Calculated properties

Li2Mg2V3F12 in P-31m
functional: r2SCAN+U
remark: the magnetic order is undecided
maximum atomic magnetic moment μ_max: 2.26 μ_B
magnetization: 0.16 T
energy gain of the FM state over the most stable alternative spin configuration: -154 meV per magnetic atom

LuCoPb in P-62m, without spin polarization
functional: DFT-r2SCAN
ρ: 12.57 g/cm³
E_coh per atom: 4.10 eV per atom
DOS at the Fermi level: 0.832 per eV per atom

dipotassium peroxide (K2O2) in Cmce
functional: r2SCAN+rVV10
ρ: 2.48 g/cm³
E_coh per atom: 3.11 eV per atom
measured: density 2.4 g/cm³

silver monoiodide (AgI) in P3m1
functional: DD-r2SCANH with spin-orbit coupling
calculated band-gap energy: 1.8 eV
measured: AgI (P63mc): band gap 2.8 eV

CsTi2Po2O in P4/mmm
functional: DFT-r2SCAN
mean atomic volume: 27 Å³/atom

TiIrZnAl in F-43m
functional: r2SCANh
formation energy: -0.8 eV per atom

RbLi3BeO3 in Cmcm
functional: G0W0 with the Bethe-Salpeter equation (from r2SCAN)
calculated G0W0+BSE optical gap: 6.44 eV
lowest zero-momentum exciton energy E_X (G0W0/BSE): 6.53 eV
calculated exciton binding energy E_b accounted for in the optical band gap: 0.84 eV

Ba2FeSnO6 in P4/mmm
functional: DFT-r2SCAN
remark: the magnetic order is undecided
maximum atomic magnetic moment μ_max: 3.21 μ_B
magnetization: 0.00 T
magnitude of the spin polarization at the Fermi level: 0.0 %
energy gain of the FM state over the most stable alternative spin configuration: -4 meV per magnetic atom

CsKPd2F6 in Fm-3m
functional: DFT-HSE06
calculated band-gap energy: 3.6 eV

SiB2O5 in C2
functional: DFT-PBE
calculated band-gap energy: 6.2 eV

Fe3B2 in Immm
functional: DFT-r2SCAN
ρ: 7.01 g/cm³
E_compound − E_competing phases: 85 meV/atom
E_coh per atom: 5.44 eV per atom
DOS at the Fermi level: 0.48 per eV per atom

K2Mn(SeO3)2 in R-3m
functional: DFT-PBE
maximum atomic magnetic moment μ_max: 4.20 μ_B
magnetization: 0.00 T
energy gain of the FM state over the most stable alternative spin configuration: -13 meV per magnetic atom

Ni2MnSi in Fm-3m
functional: DFT-r2SCAN
maximum atomic magnetic moment μ_max: 3.58 μ_B
magnetization: 1.10 T
magnitude of the spin polarization at the Fermi level: 23 %
energy gain of the FM state over the most stable alternative spin configuration: 71.7 meV per magnetic atom

AgMn3Se4 in I-42m
functional: r2SCAN+rVV10
ρ: 4.91 g/cm³
E_compound − E_competing phases: 74 meV/atom
E_coh per atom: 3.70 eV per atom
DOS at the Fermi level: 0.31 per eV per atom

Cu2GaSe2I in P-4m2
functional: r2SCAN+rVV10
ρ: 5.76 g/cm³
E_compound − E_competing phases: 24 meV/atom
E_coh per atom: 3.44 eV per atom

Tl4TiO4 in Cm
functional: DFT-HSE06
calculated direct band gap: 1.35 eV
ρ: 8.42 g/cm³

W2Re3Co3B4 in Pm
functional: DFT-r2SCAN
mean atomic volume: 10 Å³/atom

Bi8Te3 in R-3m
functional: DFT-PBE
mean atomic volume: 36 Å³/atom

beryllium difluoride (BeF2) in I-43m
functional: DFT-r2SCAN
high-frequency dielectric constant ε_∞: 1.52
frequency of the lowest-lying optic mode at the zone centre: 62 cm⁻¹
highest zone-centre vibrational frequency including the LO shift: 954 cm⁻¹

NbWI2Cl4 in P-1
functional: r2SCAN+U+rVV10
maximum atomic magnetic moment μ_max: 1.71 μ_B
magnetization: 0.00 T
energy gain of the FM state over the most stable alternative spin configuration: -21 meV per magnetic atom

LiBaInP2 in Pmc21
functional: DFT-PBE
calculated band-gap energy: 0.6 eV

Si2O3F2 in Fdd2
functional: DFT-HSE06
calculated band-gap energy: 7.9 eV

orthorhombic lanthanum manganese oxide
functional: r2SCAN+U
maximum atomic magnetic moment μ_max: 3.48 μ_B
magnetization: 0.77 T
magnitude of the spin polarization at the Fermi level: 100 %
energy gain of the FM state over the most stable alternative spin configuration: 82 meV per magnetic atom
measured: ordered moment 3.7 μB (orthorhombic, for Mn, 4.2 K)

cubic Rb3Bi
functional: DFT-r2SCAN
formation energy: -0.5 eV per atom

PbFeO3 in Pnma
functional: r2SCAN+U
net magnetization: 0.0 Bohr magnetons per atom

SrSnS3 in Pnma
functional: DFT-HSE06
calculated direct band gap: 1.93 eV

LaMnSi2 in Cmcm
functional: DFT-PBE
net magnetization: 0.5 Bohr magnetons per atom
measured: net moment 0.45 μB/atom (extrapolated to infinite field, at 4.2 K, by magnetic measurements, on a polycrystal)

YbScAs in P-62m
functional: DFT-r2SCAN
ρ: 7.29 g/cm³
E_compound − E_competing phases: 78 meV/atom
E_coh per atom: 4.05 eV per atom
DOS at the Fermi level: 0.65 per eV per atom

Sm5Ge3C in P63/mcm
functional: DFT-r2SCAN
mean atomic volume: 24 Å³/atom

FeV3O9 in P6/mcc
functional: r2SCAN+U
ρ: 2.65 g/cm³
E_compound − E_competing phases: 6 meV/atom

WMnB in Pnma, transition: Curie
functional: PBE force theorem
Curie–Weiss temperature from the magnetic force theorem: 672 K
width of the magnon spectrum from force-theorem calculations: 323 meV
force-theorem spin wave stiffness coefficient: 211 meV Å²

ZnSiTe3 in C2/m
functional: DFT-r2SCAN
formation energy: -0.2 eV per atom